Relaxed structures from a DFT study of Er on Nb's site in LiNbO3 (R3c)

They can include metastable forms and reference structures, such as a clean host or a free molecule. Learned potentials proposed many of the starting structures, and made any amorphous part.

A periodic cell (ErLi16Nb15O48, charge +3, net moment 1 μB), relaxed in HSE06 with forces of up to 0.19 eV/Å left:
80
Lattice="-5.1376 -8.8986 0 -10.2753 0 0 -5.1376 -2.9662 -9.2559" pbc="T T T"
Nb -17.941 -10.343 -8.593
Nb -10.29 -5.903 -8.609
Nb -12.887 -10.385 -8.517
Nb -15.397 -5.952 -8.54
O -9.378 -10.457 -7.878
O -14.559 -10.6 -7.672
O -17.353 -8.83 -7.659
O -14.406 -7.303 -7.654
O -9.204 -7.173 -7.747
O -11.907 -6.253 -7.717
O -14.551 -4.517 -7.73
O -9.763 -4.394 -7.661
O -6.92 -2.906 -7.69
O -6.713 -6.077 -7.564
O -11.942 -2.789 -7.64
O -12.167 -8.981 -7.526
Li -10.209 -8.75 -7.41
Li -12.66 -4.569 -7.095
Li -15.456 -8.93 -6.958
Li -7.913 -4.458 -7.006
Er -5.1 -3 -6.56
Nb -12.957 -7.39 -6.274
Nb -7.723 -7.396 -6.281
Nb -10.328 -2.916 -6.255
O -8.871 -8.729 -5.456
O -16.059 -10.289 -5.371
O -13.485 -5.866 -5.38
O -8.382 -5.884 -5.359
O -11.458 -4.189 -5.352
O -13.868 -8.707 -5.318
O -16.437 -7.659 -5.313
O -11.224 -7.51 -5.329
O -8.739 -3.234 -5.35
O -6.161 -4.496 -5.214
O -3.547 -2.817 -4.914
Li -10.327 -5.706 -4.795
Li -7.596 -10.096 -4.708
Li -15.364 -6.011 -4.551
Li -7.997 -1.547 -4.507
O -4.621 -2.325 -4.121
Nb -10.311 -8.529 -4.023
Nb -15.438 -8.901 -3.92
Nb -7.805 -4.546 -3.852
Nb -12.781 -4.499 -3.805
O -4.128 -1.313 -3.279
O -11.831 -9.219 -3.222
O -4.227 -4.743 -3.077
O -7.125 -2.974 -3.113
O -9.283 -1.314 -3.059
O -6.813 -9.19 -3.049
O -14.839 -7.391 -3.028
O -11.84 -5.855 -3.005
O -9.469 -4.685 -3.016
O -9.558 -7.339 -2.94
O -6.81 -5.796 -2.942
O -12.167 -3.032 -2.858
Li -12.896 -7.435 -2.306
Li -5.223 -3.141 -2.272
Li -10.233 -2.96 -2.344
Li -7.649 -7.477 -2.226
Nb -5.149 -5.952 -1.599
Nb -7.704 -1.516 -1.649
Nb -10.277 -5.878 -1.52
Nb -2.476 -1.502 -1.546
O -13.42 -8.854 -0.835
O -8.374 -8.876 -0.797
O -13.769 -6.127 -0.778
O -8.707 -2.814 -0.778
O -3.596 -2.773 -0.763
O -6.059 -1.719 -0.783
O -11.272 -7.252 -0.725
O -6.174 -7.248 -0.703
O -10.947 -4.384 -0.653
O -5.774 -4.416 -0.745
O -8.662 -6.107 -0.648
O -11.169 -1.649 -0.637
Li -15.325 -8.806 -0.3
Li -10.266 -8.909 -0.083
Li -7.668 -4.412 -0.078
Li -2.645 -4.434 -0.071

A periodic cell (ErLi16Nb15O48, charge +2), relaxed in HSE06 with forces of up to 0.20 eV/Å left:
80
Lattice="-5.1376 -8.8986 0 -10.2753 0 0 -5.1376 -2.9662 -9.2559" pbc="T T T"
Nb -17.938 -10.353 -8.617
Nb -10.275 -5.888 -8.591
Nb -12.883 -10.369 -8.525
Nb -15.416 -5.963 -8.548
O -9.36 -10.528 -7.865
O -9.226 -7.208 -7.764
O -14.554 -10.584 -7.679
O -17.361 -8.858 -7.665
O -14.416 -7.306 -7.657
O -11.91 -6.234 -7.718
O -14.579 -4.538 -7.708
O -6.905 -2.885 -7.712
O -11.898 -2.806 -7.686
O -6.75 -6.139 -7.608
O -9.71 -4.412 -7.635
O -12.162 -8.967 -7.522
Li -10.19 -8.814 -7.419
Li -12.674 -4.545 -7.113
Li -15.476 -8.92 -6.972
Li -7.805 -4.472 -6.902
Er -5.153 -3.069 -6.486
Nb -12.959 -7.364 -6.273
Nb -7.757 -7.393 -6.279
Nb -10.331 -2.904 -6.267
O -8.909 -8.782 -5.486
O -16.066 -10.281 -5.377
O -8.474 -5.965 -5.358
O -13.515 -5.844 -5.387
O -11.476 -4.17 -5.369
O -13.867 -8.693 -5.32
O -16.46 -7.654 -5.311
O -11.24 -7.477 -5.323
O -6.321 -4.425 -5.29
O -8.768 -3.199 -5.324
O -3.558 -2.807 -4.895
Li -7.6 -10.089 -4.71
Li -10.302 -5.648 -4.721
Li -5.19 -5.912 -4.608
Li -7.999 -1.525 -4.496
O -4.611 -2.316 -4.083
Nb -10.311 -8.524 -4.047
Nb -7.651 -4.508 -3.954
Nb -15.433 -8.872 -3.919
Nb -12.781 -4.487 -3.811
O -4.107 -1.286 -3.253
O -11.825 -9.228 -3.243
O -9.42 -4.734 -3.057
O -4.202 -4.727 -3.053
O -9.291 -1.301 -3.053
O -6.804 -9.171 -3.043
O -14.806 -7.388 -3.023
O -11.827 -5.845 -3.032
O -6.746 -5.804 -2.977
O -7.14 -2.951 -3.048
O -9.537 -7.379 -2.938
O -12.154 -3.02 -2.86
Li -10.188 -3.003 -2.417
Li -12.848 -7.435 -2.298
Li -5.217 -3.13 -2.255
Li -7.637 -7.447 -2.243
Nb -5.147 -5.943 -1.607
Nb -10.223 -5.844 -1.581
Nb -7.701 -1.52 -1.64
Nb -2.471 -1.488 -1.544
O -8.373 -8.865 -0.799
O -13.421 -8.84 -0.85
O -11.267 -7.213 -0.767
O -13.771 -6.12 -0.762
O -5.773 -4.407 -0.75
O -8.707 -2.805 -0.755
O -3.595 -2.765 -0.762
O -6.059 -1.7 -0.759
O -6.163 -7.24 -0.702
O -8.631 -6.098 -0.658
O -10.927 -4.371 -0.687
O -11.174 -1.633 -0.62
Li -15.317 -8.799 -0.227
Li -10.283 -8.859 -0.106
Li -7.657 -4.407 -0.082
Li -2.62 -4.442 -0.055

A periodic cell (ErLi16Nb15O48, charge +1, net moment 1 μB), relaxed in HSE06 with forces of up to 0.16 eV/Å left:
80
Lattice="-5.1376 -8.8986 0 -10.2753 0 0 -5.1376 -2.9662 -9.2559" pbc="T T T"
Li -17.965 -7.404 -9.241
Li -12.808 -7.379 -9.237
Nb -17.606 -10.322 -8.759
Nb -15.433 -5.964 -8.561
Nb -12.882 -10.337 -8.529
Nb -10.252 -5.974 -8.537
O -14.759 -4.446 -7.765
O -6.858 -2.883 -7.788
O -17.281 -8.872 -7.671
O -14.423 -7.25 -7.651
O -11.926 -6.176 -7.698
O -6.805 -6.162 -7.677
O -11.731 -2.825 -7.75
O -14.491 -10.568 -7.642
O -12.22 -8.858 -7.598
O -9.279 -7.291 -7.648
O -9.657 -4.448 -7.645
O -8.999 -10.649 -7.282
Li -12.789 -4.481 -7.223
Li -7.837 -4.564 -6.982
Li -15.387 -8.867 -6.883
Li -10.387 -8.741 -6.748
Nb -7.72 -7.401 -6.201
Nb -12.87 -7.339 -6.223
Er -5.452 -3.06 -6.238
Nb -10.272 -2.962 -6.213
O -13.631 -2.217 -6.168
O -13.521 -5.727 -5.395
O -8.635 -3.198 -5.363
O -15.993 -10.32 -5.33
O -11.038 -10.104 -5.276
O -8.729 -8.679 -5.309
O -13.86 -8.639 -5.311
O -16.366 -7.641 -5.31
O -11.272 -7.496 -5.312
O -8.429 -5.932 -5.337
O -11.393 -4.204 -5.345
O -6.265 -4.629 -5.191
Li -10.218 -5.969 -4.658
Li -12.888 -10.322 -4.588
Li -7.582 -10.172 -4.558
Li -15.385 -6.011 -4.583
Nb -10.346 -8.958 -3.909
Nb -15.4 -8.889 -3.903
Nb -7.614 -4.502 -3.898
Nb -12.783 -4.592 -3.832
O -9.664 -7.34 -3.051
O -9.43 -4.661 -3.08
O -4.215 -4.65 -3.073
O -12.286 -2.93 -3.137
O -6.772 -9.128 -3.044
O -14.779 -7.347 -3.017
O -7.074 -2.95 -3.029
O -9.263 -1.288 -3.013
O -4.16 -1.345 -3.043
O -11.941 -9.09 -2.93
O -11.898 -5.863 -2.931
O -6.776 -5.811 -2.859
Li -12.893 -7.487 -2.367
Li -7.752 -7.507 -2.37
Li -10.296 -2.923 -2.357
Li -5.144 -3.005 -2.278
Nb -10.094 -5.854 -1.718
Nb -5.143 -5.984 -1.55
Nb -7.707 -1.492 -1.564
Nb -2.607 -1.5 -1.62
O -8.343 -8.856 -0.78
O -11.114 -7.311 -0.751
O -11.231 -1.775 -0.794
O -13.742 -6.216 -0.658
O -8.56 -6.125 -0.717
O -10.911 -4.48 -0.737
O -5.738 -4.438 -0.705
O -8.717 -2.829 -0.746
O -3.584 -2.814 -0.71
O -6.073 -1.743 -0.706
O -13.468 -8.875 -0.629
O -6.055 -7.279 -0.618
Li -10.316 -0.147 -0.127
Li -5.053 -0.119 -0.016

A periodic cell (ErLi16Nb15O48), relaxed in HSE06 with forces of up to 0.18 eV/Å left:
80
Lattice="-5.1376 -8.8986 0 -10.2753 0 0 -5.1376 -2.9662 -9.2559" pbc="T T T"
Li -12.853 -7.401 -9.215
Nb -12.728 -10.359 -8.567
Nb -17.968 -10.295 -8.61
Nb -15.418 -5.987 -8.563
Nb -10.265 -5.942 -8.503
O -9.313 -10.493 -7.766
O -14.669 -4.472 -7.809
O -11.775 -2.732 -7.81
O -17.313 -8.813 -7.687
O -11.931 -6.174 -7.655
O -6.777 -6.15 -7.659
O -6.793 -2.843 -7.672
O -14.481 -10.499 -7.648
O -12.196 -8.877 -7.62
O -14.401 -7.258 -7.644
O -9.288 -7.265 -7.641
O -9.723 -4.438 -7.541
Li -12.757 -4.428 -7.323
Li -10.284 -8.915 -6.887
Li -15.421 -8.776 -6.933
Li -7.701 -4.51 -6.883
Nb -10.202 -2.734 -6.407
Er -5.058 -3.015 -6.275
Nb -12.852 -7.352 -6.169
Nb -7.719 -7.436 -6.208
O -11.856 -3.921 -5.539
O -16.054 -10.274 -5.361
O -13.126 -3.206 -5.436
O -10.959 -10.168 -5.29
O -8.675 -8.765 -5.339
O -13.843 -8.708 -5.317
O -16.353 -7.624 -5.319
O -11.229 -7.54 -5.299
O -8.407 -5.951 -5.34
O -13.558 -5.883 -5.274
O -6.302 -4.443 -5.274
O -8.783 -3.199 -5.328
Li -12.824 -10.356 -4.619
Li -5.218 -5.97 -4.633
Li -17.871 -10.286 -4.545
Li -10.12 -6.14 -4.461
Nb -10.31 -9.005 -3.929
Nb -15.395 -8.884 -3.898
Nb -7.654 -4.47 -3.935
Nb -12.886 -4.509 -3.762
O -11.845 -5.828 -3.063
O -9.409 -4.727 -3.099
O -11.908 -9.123 -2.968
O -6.77 -9.149 -3.019
O -14.792 -7.357 -3.017
O -9.628 -7.406 -3.034
O -4.311 -4.594 -3.027
O -7.094 -2.929 -3.04
O -4.115 -1.387 -3.041
O -9.283 -1.312 -3.031
O -6.75 -5.794 -2.943
O -12.199 -3.014 -2.924
Li -7.746 -7.462 -2.395
Li -12.804 -7.462 -2.297
Li -10.254 -3.025 -2.336
Li -5.181 -2.935 -2.246
Nb -10.183 -5.945 -1.644
Nb -5.172 -5.922 -1.592
Nb -7.727 -1.504 -1.594
Nb -2.582 -1.472 -1.564
O -11.288 -7.218 -0.801
O -13.761 -6.089 -0.783
O -8.71 -2.847 -0.762
O -13.48 -8.864 -0.744
O -8.383 -8.866 -0.706
O -6.112 -7.284 -0.681
O -8.596 -6.152 -0.705
O -10.881 -4.425 -0.744
O -5.788 -4.436 -0.678
O -3.6 -2.786 -0.663
O -11.229 -1.701 -0.709
O -6.093 -1.729 -0.69
Li -10.374 -8.867 -0.181
Li -12.807 -4.419 0
Li -10.201 -0.068 -0.027

A periodic cell (ErLi16Nb15O48, charge -1, net moment 1 μB), relaxed in HSE06 with forces of up to 0.20 eV/Å left:
80
Lattice="-5.1376 -8.8986 0 -10.2753 0 0 -5.1376 -2.9662 -9.2559" pbc="T T T"
Nb -17.943 -10.354 -8.572
Nb -12.891 -10.387 -8.579
Nb -15.42 -5.945 -8.557
Nb -10.274 -5.928 -8.531
O -9.331 -10.475 -7.788
O -6.81 -2.847 -7.783
O -14.514 -10.587 -7.681
O -12.225 -8.862 -7.713
O -17.323 -8.843 -7.669
O -14.421 -7.289 -7.662
O -9.265 -7.249 -7.666
O -6.762 -6.152 -7.653
O -14.671 -4.481 -7.739
O -9.626 -4.415 -7.661
O -11.833 -2.791 -7.671
O -11.895 -6.165 -7.639
Li -15.448 -8.929 -6.962
Li -10.282 -8.864 -7.042
Li -7.698 -4.475 -6.932
Li -12.795 -4.436 -6.922
Nb -12.917 -7.454 -6.276
Er -5.123 -2.962 -6.305
Nb -7.74 -7.436 -6.206
Nb -10.266 -2.977 -6.217
O -13.885 -8.744 -5.352
O -11.217 -7.765 -5.378
O -13.457 -5.957 -5.35
O -11.196 -4.326 -5.354
O -16.05 -10.352 -5.334
O -11.132 -10.034 -5.338
O -8.701 -8.779 -5.343
O -16.366 -7.641 -5.324
O -8.414 -5.954 -5.335
O -6.271 -4.461 -5.295
O -13.537 -3.219 -5.286
O -8.633 -3.147 -5.346
Li -12.815 -1.504 -4.654
Li -12.935 -10.351 -4.588
Li -5.16 -5.951 -4.622
Li -10.261 -5.9 -4.57
Nb -15.435 -8.898 -3.91
Nb -12.856 -4.378 -3.931
Nb -7.618 -4.441 -3.942
Nb -10.269 -8.891 -3.844
O -9.594 -7.361 -3.054
O -11.795 -5.781 -3.088
O -9.34 -4.673 -3.057
O -7.04 -2.892 -3.052
O -4.165 -1.38 -3.062
O -6.795 -9.128 -3.035
O -14.787 -7.381 -3.042
O -6.719 -5.767 -2.964
O -4.206 -4.667 -3.045
O -12.163 -2.944 -2.952
O -9.271 -1.3 -3.031
O -11.89 -9.067 -2.938
Li -10.223 -2.994 -2.351
Li -12.818 -7.36 -2.335
Li -7.713 -7.391 -2.3
Li -5.136 -2.997 -2.28
Nb -10.288 -5.875 -1.675
Nb -5.132 -5.933 -1.597
Nb -7.709 -1.483 -1.587
Nb -2.558 -1.495 -1.589
O -8.39 -8.858 -0.783
O -11.281 -7.22 -0.762
O -8.655 -6.154 -0.759
O -13.748 -6.121 -0.765
O -8.705 -2.83 -0.758
O -13.485 -8.873 -0.717
O -6.134 -7.249 -0.739
O -10.916 -4.383 -0.737
O -5.758 -4.405 -0.717
O -3.573 -2.794 -0.712
O -11.217 -1.673 -0.69
O -6.079 -1.706 -0.688
Li -7.7 -4.489 -0.068
Li -10.302 -8.869 -0.016
Li -5.135 -8.864 -0.033
Li -12.835 -4.449 -0.006

A periodic cell (ErLi16Nb15O48, charge -2), relaxed in HSE06 with forces of up to 0.17 eV/Å left:
80
Lattice="-5.1376 -8.8986 0 -10.2753 0 0 -5.1376 -2.9662 -9.2559" pbc="T T T"
Li -5.138 -2.964 -9.249
Nb -17.951 -10.356 -8.563
Nb -12.878 -10.365 -8.563
Nb -15.404 -5.969 -8.561
Nb -10.273 -5.93 -8.526
O -9.328 -10.475 -7.78
O -14.678 -4.487 -7.772
O -6.818 -2.841 -7.776
O -14.509 -10.579 -7.673
O -17.315 -8.845 -7.671
O -12.221 -8.85 -7.669
O -14.417 -7.281 -7.669
O -9.288 -7.254 -7.657
O -6.778 -6.164 -7.675
O -11.915 -6.135 -7.662
O -9.624 -4.416 -7.656
O -11.829 -2.788 -7.669
Li -15.411 -8.903 -6.953
Li -10.308 -8.904 -6.931
Li -7.682 -4.482 -6.936
Li -12.826 -4.422 -6.928
Er -5.135 -2.964 -6.262
Nb -12.837 -7.393 -6.213
Nb -7.729 -7.417 -6.213
Nb -10.266 -2.981 -6.212
O -13.517 -5.896 -5.35
O -16.037 -10.344 -5.336
O -11.023 -10.104 -5.289
O -8.688 -8.756 -5.349
O -13.853 -8.715 -5.335
O -16.359 -7.635 -5.326
O -11.226 -7.535 -5.334
O -8.416 -5.95 -5.343
O -6.293 -4.492 -5.292
O -11.192 -4.314 -5.343
O -13.515 -3.195 -5.283
O -8.63 -3.141 -5.338
Li -12.852 -10.345 -4.632
Li -5.162 -5.953 -4.628
Li -10.274 -5.933 -4.577
Li -12.811 -1.487 -4.629
Nb -10.325 -8.961 -3.93
Nb -15.412 -8.896 -3.914
Nb -7.626 -4.456 -3.933
Nb -12.872 -4.372 -3.931
O -9.647 -7.37 -3.064
O -11.832 -5.758 -3.062
O -9.346 -4.681 -3.066
O -11.929 -9.083 -2.958
O -6.774 -9.116 -3.033
O -14.778 -7.378 -3.029
O -6.724 -5.785 -2.957
O -4.226 -4.647 -3.032
O -12.173 -2.933 -2.953
O -7.044 -2.919 -3.024
O -9.277 -1.31 -3.028
O -4.145 -1.341 -3.028
Li -12.816 -7.369 -2.324
Li -7.76 -7.413 -2.326
Li -10.244 -3.017 -2.324
Li -5.135 -2.968 -2.285
Nb -10.278 -5.933 -1.704
Nb -5.141 -5.934 -1.591
Nb -7.711 -1.478 -1.589
Nb -2.566 -1.479 -1.59
O -8.381 -8.853 -0.761
O -11.292 -7.232 -0.761
O -8.648 -6.163 -0.756
O -13.755 -6.115 -0.757
O -10.891 -4.407 -0.761
O -8.7 -2.831 -0.764
O -13.492 -8.874 -0.712
O -6.125 -7.246 -0.716
O -5.77 -4.407 -0.706
O -3.578 -2.792 -0.706
O -11.221 -1.678 -0.705
O -6.076 -1.697 -0.696
Li -10.295 -8.865 -0.022
Li -7.721 -4.48 -0.026
Li -12.806 -4.445 -0.026

A periodic cell (ErLi16Nb15O48, charge -1, net moment 1 μB), relaxed in HSE06 with forces of up to 0.17 eV/Å left:
80
Lattice="-5.1376 -8.8986 0 -10.2753 0 0 -5.1376 -2.9662 -9.2559" pbc="T T T"
Nb -17.943 -10.351 -8.571
Nb -12.877 -10.388 -8.561
Nb -15.405 -5.969 -8.553
Nb -10.273 -5.91 -8.539
O -9.331 -10.469 -7.786
O -14.644 -4.49 -7.775
O -6.811 -2.862 -7.788
O -14.506 -10.586 -7.669
O -12.194 -8.883 -7.656
O -17.32 -8.844 -7.662
O -14.404 -7.285 -7.664
O -9.255 -7.234 -7.682
O -9.626 -4.41 -7.661
O -11.83 -2.788 -7.675
O -11.895 -6.166 -7.647
O -6.759 -6.156 -7.648
Li -10.24 -8.828 -7.103
Li -15.424 -8.916 -6.951
Li -7.698 -4.477 -6.93
Li -12.784 -4.444 -6.929
Er -5.098 -3.014 -6.323
Nb -12.86 -7.437 -6.232
Nb -7.742 -7.425 -6.212
Nb -10.278 -2.977 -6.214
O -8.742 -8.775 -5.375
O -11.2 -4.328 -5.354
O -16.049 -10.35 -5.332
O -13.878 -8.728 -5.345
O -11.21 -7.683 -5.338
O -16.375 -7.64 -5.321
O -8.417 -5.959 -5.33
O -13.475 -5.938 -5.342
O -6.28 -4.478 -5.293
O -13.521 -3.215 -5.285
O -8.649 -3.163 -5.337
O -11.188 -10.161 -5.249
Li -5.155 -5.954 -4.622
Li -10.283 -5.91 -4.592
Li -12.832 -1.491 -4.648
Li -7.866 -1.476 -4.585
Nb -15.436 -8.884 -3.912
Nb -12.855 -4.376 -3.926
Nb -7.619 -4.445 -3.939
Nb -10.274 -8.844 -3.849
O -11.793 -5.771 -3.072
O -7.041 -2.886 -3.053
O -4.174 -1.348 -3.081
O -6.792 -9.116 -3.034
O -14.786 -7.377 -3.034
O -9.573 -7.358 -3.021
O -6.721 -5.768 -2.957
O -9.34 -4.675 -3.045
O -4.208 -4.663 -3.036
O -12.17 -2.931 -2.951
O -9.269 -1.292 -3.035
O -11.886 -9.044 -2.935
Li -7.701 -7.388 -2.274
Li -12.817 -7.349 -2.321
Li -10.232 -2.985 -2.348
Li -5.133 -2.971 -2.296
Nb -10.276 -5.868 -1.66
Nb -5.136 -5.923 -1.594
Nb -7.713 -1.475 -1.592
Nb -2.554 -1.481 -1.594
O -8.386 -8.846 -0.776
O -11.28 -7.21 -0.757
O -13.752 -6.111 -0.756
O -8.705 -2.826 -0.768
O -13.485 -8.865 -0.721
O -6.135 -7.24 -0.729
O -8.653 -6.137 -0.727
O -10.922 -4.378 -0.736
O -5.766 -4.401 -0.711
O -3.583 -2.783 -0.725
O -11.224 -1.672 -0.695
O -6.08 -1.697 -0.692
Li -10.296 -8.858 -0.025
Li -5.135 -8.871 -0.033
Li -7.697 -4.474 -0.031
Li -2.565 -4.431 -0.01

A periodic cell (ErLi16Nb15O48, charge +4, net moment 2 μB), relaxed in HSE06 with forces of up to 0.23 eV/Å left:
80
Lattice="-5.1376 -8.8986 0 -10.2753 0 0 -5.1376 -2.9662 -9.2559" pbc="T T T"
Li -12.781 -7.458 -9.211
Nb -17.66 -10.271 -8.734
Nb -15.282 -5.987 -8.602
Nb -12.904 -10.4 -8.502
Nb -10.29 -5.878 -8.525
Li -10.442 -8.639 -8.19
O -14.63 -4.456 -7.782
O -17.296 -8.789 -7.693
O -9.206 -7.219 -7.714
O -11.875 -2.757 -7.664
O -14.54 -10.587 -7.607
O -12.257 -8.86 -7.643
O -14.43 -7.25 -7.58
O -11.863 -6.218 -7.582
O -6.752 -5.976 -7.609
O -9.682 -4.372 -7.642
O -6.766 -2.764 -7.602
O -9.282 -10.266 -7.387
Li -12.732 -4.507 -7.006
Li -7.822 -4.306 -6.956
Li -15.41 -8.886 -6.865
Nb -7.578 -7.158 -6.438
O -9.702 -9.588 -6.334
Er -5.133 -3.267 -6.255
Nb -12.844 -7.485 -6.155
Nb -10.324 -2.91 -6.239
O -8.79 -9.044 -5.555
O -11.415 -4.251 -5.353
O -16.063 -10.341 -5.286
O -13.881 -8.772 -5.293
O -16.426 -7.683 -5.339
O -8.488 -6.067 -5.288
O -13.461 -5.983 -5.271
O -8.733 -3.259 -5.327
O -13.407 -3.236 -5.3
O -11.202 -7.809 -5.212
O -6.309 -4.61 -5.228
Li -10.322 -5.921 -4.687
Li -15.396 -6.061 -4.597
Li -12.729 -1.634 -4.452
Li -8.111 -1.587 -4.452
Nb -15.503 -8.891 -3.898
Nb -7.645 -4.479 -3.91
Nb -12.83 -4.517 -3.793
Nb -10.361 -8.737 -3.685
O -4.269 -1.369 -3.27
O -7.114 -2.893 -3.099
O -6.867 -9.152 -3.034
O -14.854 -7.36 -3.036
O -11.81 -5.859 -2.99
O -9.424 -4.663 -3.023
O -4.245 -4.665 -3.021
O -9.327 -1.271 -2.966
O -11.983 -9.074 -2.899
O -9.529 -7.371 -2.891
O -6.8 -5.78 -2.855
O -12.218 -2.983 -2.914
Li -12.948 -7.386 -2.405
Li -10.299 -2.907 -2.403
Li -5.161 -2.942 -2.304
Li -7.692 -7.458 -2.212
Nb -5.193 -5.961 -1.624
Nb -10.162 -5.748 -1.64
Nb -2.552 -1.493 -1.559
Nb -7.765 -1.444 -1.54
O -3.652 -2.756 -0.752
O -8.349 -8.841 -0.709
O -11.178 -7.271 -0.72
O -13.809 -6.213 -0.659
O -8.648 -6.103 -0.659
O -10.974 -4.399 -0.651
O -8.733 -2.876 -0.737
O -11.241 -1.691 -0.685
O -6.13 -1.737 -0.69
O -13.508 -8.872 -0.603
O -6.108 -7.234 -0.599
O -5.739 -4.492 -0.595
Li -2.682 -4.414 -0.157
Li -10.339 -0.055 -0.135
Li -5.074 -0.065 -0.006

A periodic cell (ErLi16Nb15O48, charge +3, net moment 1 μB), relaxed in DD-RSH-CAM with forces of up to 0.30 eV/Å left:
80
Lattice="-5.1376 -8.8986 0 -10.2753 0 0 -5.1376 -2.9662 -9.2559" pbc="T T T"
Nb -17.938 -10.338 -8.594
Nb -10.289 -5.904 -8.61
Nb -12.888 -10.384 -8.514
Nb -15.396 -5.963 -8.541
O -9.364 -10.462 -7.886
O -14.548 -10.617 -7.668
O -17.369 -8.832 -7.659
O -9.202 -7.161 -7.749
O -11.893 -6.263 -7.715
O -14.558 -4.535 -7.736
O -9.784 -4.4 -7.66
O -6.915 -2.883 -7.682
O -14.395 -7.288 -7.65
O -6.701 -6.094 -7.564
O -11.94 -2.771 -7.636
O -12.186 -8.976 -7.537
Li -10.207 -8.749 -7.44
Li -12.652 -4.575 -7.113
Li -15.457 -8.933 -6.962
Li -7.922 -4.445 -7.021
Er -5.081 -3.006 -6.566
Nb -12.954 -7.388 -6.271
Nb -7.726 -7.389 -6.281
Nb -10.333 -2.917 -6.255
O -16.042 -10.294 -5.37
O -8.871 -8.704 -5.447
O -13.465 -5.871 -5.379
O -8.365 -5.886 -5.356
O -13.879 -8.684 -5.318
O -16.455 -7.676 -5.313
O -11.238 -7.532 -5.316
O -11.464 -4.176 -5.347
O -8.761 -3.253 -5.349
O -6.154 -4.488 -5.197
O -3.553 -2.809 -4.889
Li -10.33 -5.703 -4.807
Li -7.594 -10.091 -4.712
Li -15.356 -6.011 -4.548
Li -8.015 -1.55 -4.504
O -4.605 -2.323 -4.105
Nb -10.309 -8.531 -4.019
Nb -15.441 -8.899 -3.925
Nb -12.778 -4.494 -3.798
Nb -7.814 -4.549 -3.848
O -4.111 -1.309 -3.301
O -11.81 -9.238 -3.221
O -4.212 -4.755 -3.076
O -7.154 -2.98 -3.113
O -9.276 -1.291 -3.063
O -6.798 -9.209 -3.047
O -14.869 -7.391 -3.029
O -11.838 -5.833 -2.998
O -9.461 -4.699 -3.009
O -9.581 -7.344 -2.932
O -6.811 -5.777 -2.936
O -12.177 -3.04 -2.844
Li -10.229 -2.959 -2.352
Li -12.908 -7.423 -2.299
Li -5.227 -3.147 -2.281
Li -7.649 -7.478 -2.224
Nb -7.707 -1.516 -1.65
Nb -5.152 -5.952 -1.601
Nb -10.277 -5.881 -1.519
Nb -2.468 -1.503 -1.543
O -13.404 -8.858 -0.84
O -8.35 -8.878 -0.796
O -13.785 -6.142 -0.78
O -8.715 -2.798 -0.783
O -3.601 -2.75 -0.757
O -6.076 -1.738 -0.781
O -11.281 -7.234 -0.72
O -6.177 -7.23 -0.701
O -5.754 -4.418 -0.746
O -8.677 -6.123 -0.646
O -10.926 -4.391 -0.65
O -11.179 -1.662 -0.629
Li -15.32 -8.798 -0.315
Li -10.259 -8.911 -0.095
Li -7.663 -4.408 -0.086
Li -2.652 -4.435 -0.078

A periodic cell (ErLi16Nb15O48, charge +2), relaxed in DD-RSH-CAM with forces of up to 0.26 eV/Å left:
80
Lattice="-5.1376 -8.8986 0 -10.2753 0 0 -5.1376 -2.9662 -9.2559" pbc="T T T"
Nb -17.936 -10.351 -8.618
Nb -10.275 -5.89 -8.591
Nb -12.886 -10.367 -8.523
Nb -15.413 -5.972 -8.548
O -9.347 -10.535 -7.871
O -9.222 -7.198 -7.765
O -14.544 -10.599 -7.675
O -17.379 -8.861 -7.666
O -14.406 -7.294 -7.653
O -11.896 -6.246 -7.716
O -14.585 -4.553 -7.716
O -6.897 -2.862 -7.708
O -11.896 -2.789 -7.684
O -6.734 -6.154 -7.602
O -9.733 -4.418 -7.634
O -12.18 -8.966 -7.531
Li -10.189 -8.813 -7.443
Li -12.665 -4.551 -7.13
Li -15.48 -8.923 -6.979
Li -7.807 -4.463 -6.906
Er -5.141 -3.081 -6.487
Nb -12.958 -7.362 -6.271
Nb -7.758 -7.39 -6.28
Nb -10.336 -2.905 -6.266
O -8.909 -8.76 -5.477
O -16.051 -10.285 -5.376
O -8.461 -5.969 -5.358
O -13.494 -5.848 -5.388
O -11.483 -4.154 -5.364
O -13.878 -8.67 -5.318
O -16.479 -7.673 -5.308
O -11.253 -7.499 -5.313
O -6.334 -4.414 -5.277
O -8.788 -3.215 -5.324
O -3.564 -2.798 -4.872
Li -7.597 -10.085 -4.717
Li -10.297 -5.641 -4.727
Li -5.195 -5.909 -4.607
Li -8.016 -1.526 -4.494
O -4.592 -2.309 -4.063
Nb -10.31 -8.525 -4.043
Nb -7.656 -4.508 -3.952
Nb -15.437 -8.871 -3.922
Nb -12.778 -4.483 -3.807
O -4.092 -1.281 -3.27
O -11.803 -9.246 -3.243
O -9.413 -4.746 -3.053
O -4.19 -4.739 -3.055
O -9.282 -1.282 -3.058
O -6.79 -9.19 -3.04
O -14.836 -7.39 -3.022
O -11.824 -5.822 -3.025
O -6.744 -5.783 -2.972
O -7.166 -2.956 -3.048
O -9.558 -7.38 -2.934
O -12.165 -3.029 -2.845
Li -10.184 -3.003 -2.427
Li -12.855 -7.426 -2.295
Li -5.221 -3.137 -2.262
Li -7.637 -7.446 -2.246
Nb -5.149 -5.943 -1.609
Nb -10.22 -5.846 -1.582
Nb -7.701 -1.522 -1.641
Nb -2.466 -1.489 -1.54
O -13.403 -8.845 -0.853
O -8.35 -8.867 -0.799
O -11.274 -7.194 -0.764
O -13.784 -6.135 -0.764
O -5.753 -4.408 -0.752
O -8.711 -2.79 -0.759
O -3.6 -2.744 -0.756
O -6.073 -1.72 -0.758
O -6.166 -7.22 -0.701
O -8.644 -6.113 -0.657
O -10.904 -4.375 -0.683
O -11.186 -1.648 -0.613
Li -15.315 -8.793 -0.242
Li -10.281 -8.858 -0.116
Li -7.652 -4.406 -0.092
Li -2.624 -4.445 -0.061
